With r2SCAN, we obtain for SrNiPu2N4 (space group Cmcm, No. 63) a volume per atom of 14.5 Å3/atom. With r2SCAN, we obtain for NbCo6Ga5 (space group Cmmm, No. 65) a volume per atom of 12.2 Å3/atom. With r2SCAN, we obtain for Ba2Sr3Al9 (space group R-3m) a volume per atom of 26.4 Å3/atom. With r2SCAN, we obtain for MnFeAl4 (space group P4/mmm, No. 123) a volume per atom of 13.3 Å3/atom. With r2SCAN+U+rVV10, we obtain for CsNpVBr6 (space group P312, No. 149) a volume per atom of 39.4 Å3/atom. Calculations on Ti6Rh5Ge (space group Immm, No. 71) with r2SCAN yield a volume per atom of 14.8 Å3/atom. With r2SCAN, we obtain for ZrCo5Si3 (space group P6_3/m, No. 176) a volume per atom of 12.0 Å3/atom. With r2SCAN, we obtain for Cs3DyF6 (space group C2/m) a volume per atom of 23.8 Å3/atom. With r2SCAN+U, we obtain for Ba3CoPu2O9 (space group P-3m1, No. 164) a volume per atom of 15.3 Å3/atom. Calculations on C24H22ClNO3 (space group P1) with r2SCAN+rVV10 yield a volume per atom of 9.3 Å3/atom. With r2SCAN+U, we obtain for Cs2Cu3CoF10 (space group P-1, No. 2) a volume per atom of 15.5 Å3/atom. With r2SCAN, we obtain for Zr5Co4Pt (space group P4/mmm, No. 123) a volume per atom of 17.0 Å3/atom. With r2SCAN, we obtain for Sr7In3N2 (space group Cmmm, No. 65) a volume per atom of 30.0 Å3/atom. Calculations on Sr3Pt2Au2Ge4 (space group Immm, No. 71) with r2SCAN yield a volume per atom of 22.8 Å3/atom. With r2SCAN, we obtain for Na2MgHfS4 (space group P2/m, No. 10) a volume per atom of 19.9 Å3/atom. With r2SCAN, we obtain for SrSn2 (space group P-3m1, No. 164) a volume per atom of 33.1 Å3/atom. Calculations on Ba6RhS (space group R-3, No. 148) with r2SCAN yield a volume per atom of 49.6 Å3/atom. Calculations on Nd3AlS6 (space group Cmc2_1, No. 36) with r2SCAN+rVV10 yield a volume per atom of 24.6 Å3/atom. Calculations on La2CrPd3As4 (space group P-4m2, No. 115) with r2SCAN yield a volume per atom of 19.9 Å3/atom. With r2SCAN+rVV10, we obtain for Tl2Ce2US6 (space group C2/m, No. 12) a volume per atom of 29.9 Å3/atom. Calculations on HfZr2Ti (space group I-4m2, No. 119) with r2SCAN yield a volume per atom of 21.6 Å3/atom. With r2SCAN, we obtain for Hf3Fe8Ir (space group R3m, No. 160) a volume per atom of 14.0 Å3/atom. Calculations on GaIrSe3 (space group Pnma, No. 62) with r2SCAN yield a volume per atom of 24.6 Å3/atom. Calculations on Mg2Nb2Ir3 (space group R-3m, No. 166) with r2SCAN yield a volume per atom of 17.6 Å3/atom. Calculations on Li5CoH8 (space group Cmmm, No. 65) with r2SCAN yield a volume per atom of 8.3 Å3/atom. Calculations on La3UZr2N6 (space group C2/m) with r2SCAN yield a volume per atom of 15.1 Å3/atom. Experiment gives CuAl2O4 (Fd-3m) a volume of 9.33 Å³/atom (diffraction). Calculations on CuAl2O4 (space group Cm, No. 8) with r2SCAN yield a volume per atom of 9.4 Å3/atom. Calculations on K3Ac2NpTe6 (space group C2/m) with r2SCAN+rVV10 yield a volume per atom of 39.5 Å3/atom. Calculations on Hf4N3 (space group I4/mmm, No. 139) with r2SCAN yield a volume per atom of 13.2 Å3/atom. Calculations on Tl2MgV3F12 (space group C2/m, No. 12) with r2SCAN+U yield a volume per atom of 15.6 Å3/atom. Calculations on Hf6C3ON2 (space group C2/m, No. 12) with r2SCAN yield a volume per atom of 12.1 Å3/atom. With r2SCAN, we obtain for SrAgGa (space group P-6m2, No. 187) a volume per atom of 25.8 Å3/atom.